Calculated properties

PBE run on hafnium nitride iodide, S substituting for I in a sheet, substitution level 1/8 (remark: doubtful) finished: substitution energy = 0.56 eV
PBE run on MoWNbC3 in No. 38 finished: unit-cell edge length a = 2.846 angstrom, unit-cell edge length b = 2.959 angstrom, c-axis lattice parameter = 15.38 angstrom, crystal density = 10.48 g/cm3, nearest-neighbor distance averaged over all atoms = 2.203 angstrom, smallest interatomic separation = 2.191 angstrom
PBE run on white tin (tin), (110)-oriented surface, 4.2 Å slab finished: E_surf = 0.42 J/m² [lab value: Sn (I41/amd): mean surface energy = 0.68 J/m² (polycrystal)]
LDA run on indium antimonide in No. 59, (010)-oriented surface, 14.6 Å slab finished: E_surf = 0.49 J/m²
PBEsol run on scandium oxide in No. 148 finished: V/N = 12.1 Å^3/atom [lab value: Sc2O3 (Ia-3): volume = 11.96 Å³/atom (diffraction)]
PBE run on TaSiC2 in No. 156, Nb substituting for Ta (site 1 of 2), substitution level 1/8 finished: substitution energy = 0.03 eV
revPBE+D3(BJ) run on wurtzite gallium antimonide in No. 186, (11-20)-oriented surface, 8.6 Å slab finished: conduction band minimum below the vacuum level = 3.71 eV [lab value: GaSb (zinc blende, F-43m): electron affinity = 4.06 eV]
PBEsol run on Ge2PBr, Se substituting for Br in a sheet, 1 in 8 finished: unit-cell edge length a = 3.715 angstrom, unit-cell edge length b = 4.412 angstrom, thickness between the outermost atoms = 8.481 angstrom, average bond length at the dopant site (2 nearest neighbors) = 2.451 angstrom, change in the in-plane area per atom = -0.663 %
PBE run on C1b PtMnSb, neutral Sb self-interstitial, 24-atom simulation cell finished: density of electronic states g(E) within roughly 0.4 eV on either side of the Fermi level = 0.381 states/eV per atom, degree of spin polarisation around E_F = 10.31 %, net spin magnetic moment per cell = 33.32 μB, largest atomic spin magnetic moment = 3.969 μB
PBE run on GaLiNa2As2 in No. 64, (110)-oriented surface, 9.2 Å slab finished: IP = 4.11 eV
optB88-vdW run on Pt5Ru3 in No. 12 finished: density of electronic states g(E) within roughly 0.4 eV on either side of the Fermi level = 1.102 states/eV per atom
PBE+D3(BJ) run on Al7P2As5 in R3m, Ge substituting for As (site 4 of 5), 1 in 15 (remark: doubtful: it includes the strain energy of another functional's geometry) finished: substitution energy = 1.88 eV